Calculated properties

When Nb substituting for Ta in TaMoSe4 in P-6m2 (1 in 4) is calculated with optB88-vdW, the near-Fermi-level density of states (DOS, window half-width ≈ 0.4 eV) is 0.376 states/eV per atom. When the (11-20) facet of trigonal Ga2AlAs2Sb in P3m1 (6.2 Å film) is calculated with r2SCAN meta-GGA, the avg. NN distance rNN is 2.476 Å, the slab thickness between the outermost nuclei is 4.933 Å and the shortest interatomic distance is 2.422 Å. When a neutral Sn-on-Hf antisite in HfSnO4 in Cmmm (24-atom cell) is calculated with DFT-LDA, the computed widest band gap in the vicinity of the Fermi level is 2.009 eV and the computed energy of the lowest unoccupied state relative to the highest occupied state is 2.009 eV. When zinc-blende GaP in F-43m is calculated with PBEsol+D3, the atomic volume is 20 A^3/atom. Experimentally, it has a volume of 20.24 Å³/atom (diffraction). When the (111) facet of cubic yttrium hexaboride in Pm-3m (9.3 Å film) is calculated with DFT (PBEsol), the near-Fermi-level density of states (DOS, window half-width ≈ 0.2 eV) is 0.078 states/eV per atom. We ran DFT (PBE) on the (100) facet of D022 VNi3 (8.7 Å film) and found that its work function Φ is 4.7 eV. When the (100) facet of monoclinic Ba2Ni5Ge4 in C2/m (16.2 Å film) is calculated with DFT (PBEsol) (remark: doubtful), the near-Fermi-level density of states (DOS, window half-width ≈ 0.2 eV) is 0.552 states/eV per atom. We ran rSCAN on a neutral Y-site vacancy (VY) in tetragonal yttrium tetraboride in P4/mbm (40-atom cell) and found that its near-Fermi-level density of states (DOS, window half-width ≈ 0.4 eV) is 0.129 states/eV per atom. We ran DFT (PBE) on a neutral Zr-site vacancy (VZr) in tetragonal Zr2Ga in I4/mcm (24-atom cell) and found that its near-Fermi-level density of states (DOS, window half-width ≈ 0.4 eV) is 1.073 states/eV per atom. When a neutral In-site vacancy (VIn) (site 1 of 3) in hexagonal In7Bi in P-6m2 (24-atom cell) is calculated with DFT (PBEsol), the near-Fermi-level density of states (DOS, window half-width ≈ 0.4 eV) is 0.532 states/eV per atom. When an Ag dopant on a Ni site (AgNi) in C15 YNi2 (1 in 16) is calculated with DFT (PBE), the unit cell dimension a is 7.248 Å, the mean dopant-site bond length (CN = 6) is 2.636 Å and the atomic volume change ΔΩ/Ω0 is 2.509 %. When the (11-20) facet of trigonal ordered CuIn0.5Ga0.5O2 in P-3m1 (8.0 Å film) is calculated with revPBE+D3(BJ), the ionization energy is 4.5 eV. When the (10-10) surface of MgZnO2 in R-3m (3.5 Å film) is calculated with MACE-MPA-0 (machine-learned potential), the surface energy is 1.4 J/m^2. We ran DFT (PBE) on a vanadium dopant on a Nb site in cubic TiNbCo4 in F-43m (1 in 4) and found that its unit cell dimension a is 6.654 Å, its mean dopant-site bond length (CN = 16) is 2.763 Å and its atomic volume change ΔΩ/Ω0 is -1.222 %. We ran r2SCAN meta-GGA on trigonal CoCuSn2 in P-3m1 and found that its near-Fermi-level density of states (DOS, window half-width ≈ 0.2 eV) is 0.601 states/eV per atom. We ran SevenNet-l3i5 (machine-learned potential) on rhombohedral GeSiCSn in R3m and found that its atomic volume is 18 A^3/atom. When a neutral interstitial Li atom (Li_i) in orthorhombic cesium calcium chloride in Cmmm (under -1.5% of biaxial strain in the (110) plane (on the ordered crystal's own axes), 30-atom cell, from the pure elements) is calculated with DFT (PBE), the E_form is 1.9 eV. When orthorhombic Mg6As2BiSb in Fmm2 is calculated with SCAN (remark: doubtful: it includes the strain energy of another functional's geometry), the E_form is -0.5 eV/atom. We ran DFT (PBEsol) on the (10-10) surface of 1T-NiTe2 in P-3m1 (6.7 Å film) (remark: doubtful) and found that its near-Fermi-level density of states (DOS, window half-width ≈ 0.2 eV) is 0.381 states/eV per atom. When orthorhombic ordered In0.6Ga0.4P0.4As0.6 in Imm2 is calculated with PBE+D3(BJ), the atomic volume is 25 A^3/atom. We ran DFT (PBEsol) on a neutral C interstitial in MnFe3 in Pm-3m (32-atom cell) (remark: doubtful) and found that its largest host-atom relaxation distance is 0.126 Å. When rhombohedral MgZn2S3 in R3m is calculated with DFT (PBE), the unit cell dimension a is 3.908 Å and the lattice constant c is 57.53 Å. We ran rev-vdW-DF2 on a neutral Al vacancy in fluorite-type PtAl2 in Fm-3m (48-atom cell) and found that its near-Fermi-level density of states (DOS, window half-width ≈ 0.4 eV) is 0.384 states/eV per atom. When orthorhombic ordered Ga0.2Al0.8N in Imm2 is calculated with DFT (PBEsol), the unit cell dimension a is 3.113 Å, the unit cell dimension b is 15.56 Å and the lattice constant c is 4.398 Å. We ran r2SCAN meta-GGA on a neutral native Na interstitial (Na_i) in monoclinic ordered K0.2Na0.8Cl in C2/m (30-atom cell, from the pure elements) and found that its E_form is 2.8 eV. We ran rev-vdW-DF2 on a vanadium dopant on a W site in trigonal ordered W0.5Mo0.5Se0.5Te1.5 in P3m1 (1 in 4) and found that its unit cell dimension a is 3.480 Å, its lattice constant c is 13.76 Å, its mean dopant-site bond length (CN = 6) is 2.674 Å and its atomic volume change ΔΩ/Ω0 is -0.223 %. We ran DFT (PBEsol) on a Ge dopant on a Ga site (GeGa) (next to 1 P and 3 Sb) in rhombohedral ordered GaP0.5Sb0.5 in R3m (1 in 16) and found that its unit cell dimension a is 4.105 Å, its lattice constant c is 40.11 Å, its mean dopant-site bond length (CN = 4) is 2.558 Å and its atomic volume change ΔΩ/Ω0 is 0.770 %. When the (0001) facet of karelianite (vanadium(III) oxide) (7.2 Å film) is calculated with DFT (PBE), the near-Fermi-level density of states (DOS, window half-width ≈ 0.2 eV) is 0.553 states/eV per atom, the spin polarization P close to the Fermi level is 89.75 % and the largest on-site spin moment is 1.773 μ_B. When trigonal HfSTe in P3m1 is calculated with PBE+D3(BJ), the E_form is -1.2 eV/atom. When the (100) facet of tetragonal PbSn4Se5 in I4/mmm (6.3 Å film) is calculated with DFT (PBEsol), the work function Φ is 4.3 eV. We ran DFT (PBEsol) on the (11-20) facet of trigonal ZnPbNP in P3m1 (7.5 Å film) and found that its work function Φ is 5.0 eV. When hexagonal ordered Ta0.5Nb0.5Co3 in P-6m2 is calculated with r²SCAN+rVV10, the near-Fermi-level density of states (DOS, window half-width ≈ 0.4 eV) is 0.857 states/eV per atom.